First-principles data

compound & space group & system & lab value & functional & remark & result \\
\hline
GaY2Li3N4 & P-3m1, No. 164 & - & - & r2SCAN & - & volume 11.4 Å³/atom \\
LiBTe2 & I-42d, No. 122 & - & - & r2SCAN+rVV10 & - & net moment 0.00 μB/atom \\
IrSbAs & P21/c, No. 14 & temperature: 600, bands: hse06, carriers: holes, doping: 19 & - & AMSET without the carriers' screening of phonons (r2SCAN's bands fitted to HSE06's, with spin-orbit coupling) & - & Seebeck coefficient with 10¹⁹ holes per cm³ at 600 K by AMSET 417 μV/K; peak power factor with holes at 600 K by AMSET 65.8 μW/(cm K²); peak power factor with holes at 600 K by AMSET along the best axis 101.4 μW/(cm K²); ratio of the best axis's peak power factor with holes at 600 K by AMSET to the worst axis's at that doping 2.9; peak figure of merit with holes at 600 K for an assumed lattice 1.70 \\
SnPtTe2Cl2 & R-3m, No. 166 & - & - & HSE06 & - & assured density-of-states mass of the electrons in HSE06 1.36 mₑ; least vertical distance from the electrons' band to the next, near its edge, in HSE06, up to 5 eV 0.60 eV \\
Ga3InN4 & P63mc, No. 186 & - & - & an optimally tuned hybrid (PBE-based, with a spin-orbit correction) & - & theoretical excess of the least direct gap over the band gap, by the optimally tuned hybrid 0.00 eV \\
Cu2MnTi2O8 & C2/m & - & - & r2SCAN+U & - & lowest optical vibration at Γ 101 cm⁻¹ \\
discandium carbide & P-3m1, No. 164 & - & - & HSE06+D3 & - & volume 17.2 Å³/atom \\
CuLi3S8 & P21/c, No. 14 & wavelength: 633, thickness: 10 & - & r2SCAN & - & least plasma energy over polarisations 1.30 eV; ratio of the second-greatest to the greatest of the three principal plasma energies 0.98; width of the clear window above the lowest plasmon 0.00 eV; reflectance at 633 nm 23 %; plasmonic quality −ε1/ε2 at 633 nm 0.19; lightness L* 38 \\
Al3GaTa6 & Amm2, No. 38 & - & - & r2SCAN & - & volume 16.6 Å³/atom \\
Mo2V (21-30) surface & P-3m1, No. 164 & - & - & r2SCAN & - & surface energy 3.22 J/m2 \\
CoZnS2 & P-4m2, No. 115 & - & - & HSE06 & - & theoretical band gap 3.40 eV \\
HgCuAgSiTe4 & I-4, No. 82 & temperature: 300 & - & r2SCAN & - & lattice thermal conductivity along c at 300 K by the Boltzmann equation in r2SCAN 0.96 W/(m K) \\
Cu7SnS8 & F-43m & - & - & r2SCAN & - & shear modulus 23 GPa; Young's modulus 63 GPa \\
Cu2Ca3O5 & Immm, No. 71 & - & - & Boltzmann equation in r2SCAN+U & - & share of the lattice thermal conductivity that is tunnelling between modes at 300 K by the Boltzmann equation in r2SCAN+U 8.01 %; mean width of the phonons, as a share of their frequency, in r2SCAN+U at 300 K 2.6 % \\
Nb3AlO8 & P-4m2, No. 115 & - & - & r2SCAN & - & density 4.85 g/cm³; cohesive energy 6.64 eV/atom; states at Fermi level 0.254 per eV per atom \\
NaAcS2 & R-3m & - & - & r2SCAN+rVV10 & - & net moment 0.00 μB/atom \\
Nb3SnBaKO9 & P3m1, No. 156 & - & - & r2SCAN & - & bulk modulus 169 GPa \\
CuAg2PO4 & P1, No. 1 & - & - & DD-RSH-CAM with spin-orbit coupling & - & theoretical band gap 2.36 eV \\
Sn2Pt2HfLu (111) surface & I-42d, No. 122 & - & - & r2SCAN & - & surface energy 1.63 J/m2 \\
iron monostannide & P4/mmm, No. 123 & - & - & r2SCAN & - & density 8.76 g/cm³; energy above competing phases 457 meV/atom; cohesive energy 3.51 eV/atom; states at Fermi level 0.41 per eV per atom \\
Na4PoO5 & P-1, No. 2 & - & - & r2SCAN & - & net moment 0.00 μB/atom \\
Y7ScO12 & R-3 & - & - & HSE06 & - & volume 14.4 Å³/atom \\
Sc3Y2Se5 & R-3m, No. 166 & - & - & linear response in r2SCAN & - & electron-phonon coupling λ 0.51 \\
pyrochlore yttrium dititanate & Fd-3m, No. 227 & - & bulk modulus = 204 GPa (high-pressure X-ray diffraction) & r2SCAN & - & bulk modulus 204 GPa \\
Mg4B6O12S (310) surface & I-43m, No. 217 & - & - & r2SCAN & may be polar & surface energy 1.40 J/m2 \\
Cs2ReN3 & Cc & - & - & DD-r2SCANH with spin-orbit coupling & - & excess of the least direct gap over the band gap by DD-r2SCANH 0.11 eV \\
nickel bromate & Pa-3, No. 205 & temperature: 300 & - & Boltzmann equation in the hybrid HSE06 & - & mean width of the phonons, as a share of their frequency, at 300 K by the Boltzmann equation in HSE06 3.30 %; share of the lattice thermal conductivity that is tunnelling between modes at 300 K by the Boltzmann equation in HSE06 20.00 % \\
Ba3CdCo2O6 & C2 & - & - & r2SCAN+U & - & largest atomic moment 2.40 μB; magnetisation 0.00 T; lead of parallel spins over the best other order -52 meV per magnetic atom \\
In2Ni2O7 & Fd-3m, No. 227 & temperature: 900, bands: hse06, carriers: electrons, doping: 19 & - & strained cells' levels (r2SCAN, without spin-orbit coupling) & - & electrons' deformation potential 3.1 eV \\
TlHf3C2 & P63/mmc, No. 194 & - & - & r2SCAN & - & phonon-limited resistivity at 300 K 16.5 μΩ cm \\
ZnHgAg & I4mm, No. 107 & - & - & r2SCAN+rVV10 & - & bulk modulus 89 GPa \\
Tl2Zr3HfC2 & P3m1, No. 156 & - & - & r2SCAN & - & phonon-limited resistivity at 300 K along the best direction 10.07 μΩ cm; ratio of the highest to the lowest resistivity by direction 7.08; phonon-limited resistivity at 77 K by Ziman's formula in r2SCAN 2.02 μΩ cm; rise of the phonon-limited resistivity with temperature at 300 K in r2SCAN 0.391 % per K; Drude lifetime of the electrons at 300 K in r2SCAN 22.7 fs; plasma energy in r2SCAN 3.91 eV \\